Calculated properties

orthorhombic Re3B [Cmcm] by revTPSS → unit cell dimension a 2.881 Å, b-axis lattice constant 9.310 Å, unit-cell parameter c 7.260 Å [observed: a = 2.89, b = 9.313, c = 7.258 Å (diffraction, on the paper's own axes)]
Ti2GaN [P63/mmc] by GGA-PBEsol → unit cell dimension a 2.979 Å, unit-cell parameter c 13.183 Å [observed: a = 3 Å (hexagonal)]
orthorhombic perovskite strontium plumbate by r²SCAN → unit cell dimension a 6.026 Å, b-axis lattice constant 8.366 Å, unit-cell parameter c 5.884 Å [observed: a = 5.951 Å (powder X-ray diffraction, on the paper's own axes)]
D022 titanium trialuminide by SCAN → unit cell dimension a 3.819 Å, unit-cell parameter c 8.562 Å [observed: a = 3.848 Å (tetragonal)]
monoclinic gallium trichloride [C2/m] by r2SCAN0 → unit cell dimension a 12.357 Å, b-axis lattice constant 6.946 Å, unit-cell parameter c 7.207 Å, β 126.56 °
Mn2Ti Laves phase by r2SCAN+D3 → unit cell dimension a 4.941 Å, unit-cell parameter c 7.847 Å [observed: a = 4.835, c = 7.933 Å (C14)]
Ba4Ga4SnSe12 [P-421c] by r²SCAN → unit cell dimension a 13.782 Å, unit-cell parameter c 6.539 Å [observed: a = 13.607, c = 6.51 Å (153 K, diffraction)]
Ni3B [Pnma] by r2SCAN+D3 → unit cell dimension a 5.117 Å, b-axis lattice constant 6.530 Å, unit-cell parameter c 4.318 Å [observed: a = 5.222, b = 6.617, c = 4.392 Å (polycrystal, 293 K, Guinier powder X-ray diffraction, on the paper's own axes)]
double perovskite NbAlCa2O6 by LDA → unit cell dimension a 5.284 Å, b-axis lattice constant 5.371 Å, unit-cell parameter c 9.169 Å, β 125.01 ° [observed: a = 5.378, b = 5.415 Å (X-ray powder diffraction, on the paper's own axes)]
RbAuI3 [C2/m] by HSE06+D3 → unit cell dimension a 13.096 Å, b-axis lattice constant 7.745 Å, unit-cell parameter c 8.607 Å, β 118.61 ° [observed: a = 13.447, b = 7.873, c = 8.767 Å (single crystal, 200 K, single-crystal X-ray diffraction, on the paper's own axes)]
BaV2O6·H2O [P212121] by optB86b-vdW → unit cell dimension a 7.362 Å, b-axis lattice constant 8.990 Å, unit-cell parameter c 9.751 Å
chalcopyrite copper indium telluride by MS2 → unit cell dimension a 6.191 Å, unit-cell parameter c 12.346 Å [observed: a = 6.179, c = 12.36 Å (tetragonal)]
FeSi-type manganese monosilicide by vdW-DF2 → unit cell dimension a 4.604 Å [observed: a = 4.556 Å (B20 cubic, 300 K)]
sulvanite Cu3NbS4 [P-43m] by revTPSS → unit cell dimension a 5.456 Å [observed: a = 5.501 Å (powder XRD)]
B2 ScAg [Pm-3m] by AM05 → unit cell dimension a 3.387 Å [observed: a = 3.412 Å (CsCl type, 298 K)]
hcp hafnium by HSE → unit cell dimension a 3.220 Å, unit-cell parameter c 5.073 Å [observed: a = 3.206, c = 5.087 Å (hexagonal)]